Simulation summary

At the HSE06 level, Pb$_{3}$B$_{2}$O$_{6}$ (space group C2/m) shows a calculated energy band gap of 3.87 eV. According to HSE06, corundum-type V$_{2}$O$_{3}$ (space group R$\bar{3}$c) has a calculated energy band gap of 1.70 eV. As measured, V2O3 (phase not stated) has a band gap of 0.66 eV (70 K). At the HSE06 level, PaOI$_{2}$ (space group R3m) shows a calculated energy band gap of 1.50 eV. According to r²SCAN+rVV10, Bi$_{4}$GeSe$_{7}$ (space group P$\bar{3}$m1) has a calculated energy band gap of 0.65 eV. At the DD-r²SCANH with spin-orbit coupling level, Ca$_{2}$Sr$_{2}$As$_{2}$O (space group I4/mmm) shows a calculated energy band gap of 2.07 eV. At the r²SCAN level, FeS$_{2}$C$_{2}$N$_{2}$ (space group C2/m) shows a calculated energy band gap of 0.81 eV. As measured, it has a band gap of 3.2 eV (powder, diffuse reflectance). At the HSE06 level, Na2HgF6 (space group Pnnm) shows a calculated energy band gap of 2.43 eV. According to r²SCAN+rVV10, BiIn$_{2}$Te (space group P$\bar{3}$m1) (NSP calculation) has a calculated energy band gap of 0.00 eV. According to HSE06, TiO$_{2}$ (space group P2$_{1}$/m) has a calculated energy band gap of 4.04 eV. In the lab, TiO2 (anatase, I41/amd) shows a band gap of 3.2 eV. According to HSE06, ordered Mg$_{0.25}$Zn$_{0.75}$Se (space group P$\bar{4}$3m) has a calculated energy band gap of 2.64 eV. At the DD-r²SCANH level, α-Mg$_{3}$N$_{2}$ shows a calculated energy band gap of 3.50 eV. As measured, it has a band gap of 2.8 eV. According to HSE06, Sb$_{2}$Te$_{2}$S (space group R$\bar{3}$m) has a calculated energy band gap of 0.46 eV. According to DD-r²SCANH with spin-orbit coupling, BaSeO3 (space group P21/m) has a calculated energy band gap of 6.70 eV. According to HSE06, Ga$_{2}$GeO$_{5}$ (space group Pnnm) has a calculated energy band gap of 4.50 eV. According to r²SCAN, Pd$_{13}$Te$_{2}$ (space group P$\bar{1}$) has a calculated energy band gap of 0.00 eV. According to r²SCAN, Y2B3C2 (space group Cmmm) has a calculated energy band gap of 0.00 eV. According to HSE06, alpha-Bi$_{2}$O$_{5}$Se has a calculated energy band gap of 4.13 eV. At the HSE06 level, MoZnO$_{2}$ (space group C2/m) shows a calculated energy band gap of 1.09 eV. At the G0W0 with spin-orbit coupling level, MgNb2O6 (space group Pnma) shows a calculated energy band gap of 4.83 eV. Measurements on MgNb2O6 (Pbcn) find an optical gap of 4.2 eV (single crystal, 15 K, optical absorption edge). At the r²SCAN+rVV10 level, zircon-type CeSiO$_{4}$ shows a calculated energy band gap of 1.89 eV. At the HSE06 level, TeOF2 (space group P21) shows a calculated energy band gap of 5.69 eV. At the HSE06 level, β-KSiH3 (space group Pnma) shows a calculated energy band gap of 3.14 eV. At the r²SCAN level, corundum-type Tl$_{2}$O$_{3}$ shows a calculated energy band gap of 0.00 eV. In experiments on Tl2O3 (Ia-3), the band gap is 1.4 eV (degenerate n-type). At the DD-r²SCANH with spin-orbit coupling level, Zr$_{3}$Lu$_{4}$O$_{12}$ (space group P$\bar{1}$) shows a calculated energy band gap of 6.78 eV.